Calculated properties

At the DD-PBE0 level, a Ti dopant on an Y site in double perovskite Ba2YSbO6 (on 1 of 4 sublattice sites) shows a calculated largest spacing between adjacent energy levels near the Fermi level of 3.635 eV, a calculated HOMO-LUMO gap of 3.635 eV, a net spin magnetisation per cell of 1 μ_B and a maximum local spin moment of 0.806 μ_B.
At the EV93 level, a (1 1 0)-oriented LiYS2 surface [I41/amd] (t_film = 9.5 Å) shows a CBM depth below vacuum of 2.52 eV.
According to HSE06, Cu2HgSiS3Se [Cm] has an atomic volume of 20.3 Å3/atom.
Experiment gives bulk Sc2S3 (Fddd) a band gap of 2.78 eV. At the GAM level, the (100) surface of Sc2S3 [Fddd] (3.7 Å film) shows a calculated minimum direct band gap of 1.988 eV.
At the M06-SX level, GaBSi4P2 [I-4] shows a calculated band-gap energy of 0.77 eV.
At the PBEsol+DMFT level, IrCo2Ga [F-43m] shows a largest long-lived d-shell local moment in the paramagnetic state of 1.758 μ_B and a maximum instantaneous local moment of a d shell of 1.965 μ_B.
At the PET-OMat-S (machine-learned potential) level, the (100) surface of HfNiSi2 [P4/nmm] (11.0 Å film) shows a surface energy σ of 1.86 J/m^2.
At the r2SCAN level, ordered Cd0.5Zn0.5GeO3 [C2/c] shows an atomic volume of 13.1 Å3/atom.
At the r2SCAN level, a neutral Sb-on-P antisite defect (site 2 of 3) in Ga6P3As2Sb [Pmm2] (24-site supercell, all Δμ = 0 relative to the elemental phases) shows a formation enthalpy of 0.81 eV.
At the PET-OMAD-S (machine-learned potential) level, a Zn dopant on an Au site in BaAu2Sn [R-3m] (on 1 of 16 sublattice sites) shows a substitution energy of 0.42 eV.
At the HSEsol level, a (0 1 0)-oriented Ca3YHf2As6 surface [C2/m] (t_film = 17.8 Å) shows a calculated band-gap energy of 0.00 eV.
At the r2SCAN level, a Cd dopant on a Ga site (site 4 of 6) in ordered GaP0.5Sb0.5 [P1] (on 1 of 12 sublattice sites) shows a substitution energy of 0.98 eV.
At the rev-vdW-DF2 level, BaPd8P2 [C2/m] shows a N(E) within ~0.4 eV of EF of 0.446 states/eV per atom.
At the PBEsol level, a Si dopant on a Ga site in GaAl2C [P63/mmc] (12.5% Si substitution) shows a N(E) within ~0.4 eV of EF of 0.245 states/eV per atom.
At the r2SCAN level, a Ti dopant on a Zr site in Cs2ZrO3 [Cmcm] (on 1 of 6 sublattice sites) shows a lattice parameter a of 11.31 angstrom, a lattice parameter b of 7.723 angstrom, a unit-cell parameter c of 5.888 angstrom, an average bond length at the dopant site (5 nearest neighbors) of 1.937 angstrom and a relative change in volume per atom of -1.488 %.
In the lab, Mg0.2Zn0.8O (P63mc) shows an electron affinity of 3.7 eV (film, UPS and UV-vis Tauc gap). According to LDA, a (0 1 0)-oriented ordered Mg0.2Zn0.8O surface [Immm] (t_film = 4.3 Å) has a CBM depth below vacuum of 4.14 eV.
According to r2SCAN, a neutral Al-site vacancy in Y4Au3Al [Pmm2] (32-site supercell, all Δμ = 0 relative to the elemental phases) has a formation enthalpy of 1.31 eV.
According to r²SCAN+SOC, a neutral As vacancy (site 1 of 2) in Nb8As3P5 [Cmm2] (32-atom cell, from the pure elements) (remark: doubtful: it includes the strain energy of another functional's geometry) has a formation enthalpy of 3.83 eV.
At the r²SCAN+SOC level, a (11-20)-oriented LaPdGaAl surface [R3m] (t_film = 8.5 Å) shows a surface energy σ of 1.27 J/m^2.
At the PBEsol level, an Ag dopant on a Cu site (site 1 of 3) in Ru2Co3Cu5 [P-6m2] (6.67% Ag substitution) shows a lattice parameter a of 2.573 angstrom, a unit-cell parameter c of 20.45 angstrom, an average bond length at the dopant site (12 nearest neighbors) of 2.593 angstrom and a relative change in volume per atom of 1.475 %.
According to r²SCANh, Pb8S2TeSe5 [I4/mmm] has a calculated band-gap energy of 0.92 eV.
At the PBEsol level, a (1 0 0)-oriented CaSn2Te3 surface [Immm] (t_film = 11.2 Å) (remark: doubtful) shows a surface energy σ of 0.45 J/m^2.
At the LC-ωPBE level, a Na dopant on a Sr site in CsSrCO3F [Amm2] (on 1 of 4 sublattice sites) shows a calculated largest spacing between adjacent energy levels near the Fermi level of 7.118 eV, a calculated HOMO-LUMO gap of 3.196 eV, a net spin magnetisation per cell of 1 μ_B and a maximum local spin moment of 0.200 μ_B.
According to PBEsol, Y3NpH8 [Pm-3m] (remark: not the ground state) has a bulk modulus B of 87 GPa.
According to PBEsol, a neutral Sb-site vacancy (site 1 of 2) in Sc6AsP2Sb3 [C2/m] (36-site supercell) has a N(E) within ~0.4 eV of EF of 0.369 states/eV per atom.
According to r²SCAN+rVV10, ordered Sn0.25Ge0.75O [P1] has a calculated band-gap energy of 2.01 eV.
At the r²SCAN+rVV10 level, a Cr dopant on a Mg site in geikielite (MgTiO3) [R-3] (on 1 of 14 sublattice sites) shows a substitution energy of 2.53 eV.
According to r2SCAN, a (1 1 0)-oriented MnNi2Al3 surface [P4/mmm] (t_film = 5.9 Å) has a magnetic moment of 0.55 Bohr magnetons per atom.
At the HSE06 level, a Na dopant on a Cu site in 2H delafossite CuAlO2 (5.56% Na substitution) shows a calculated largest spacing between adjacent energy levels near the Fermi level of 3.385 eV and a calculated HOMO-LUMO gap of 3.385 eV.
According to HSE06, a (1 0 0)-oriented CaTi2WO8 surface [C2/m] (t_film = 3.5 Å) has an E_vac − E_VBM of 5.78 eV.
According to HSE12s, a (11-20)-oriented Hf3Ti2In3 surface [P63/mcm] (t_film = 8.2 Å) has a work function of 4.54 eV.
At the AM05 level, Ba2Zr3O8 [C2/m] shows a calculated largest spacing between adjacent energy levels near the Fermi level of 3.876 eV and a calculated HOMO-LUMO gap of 3.876 eV.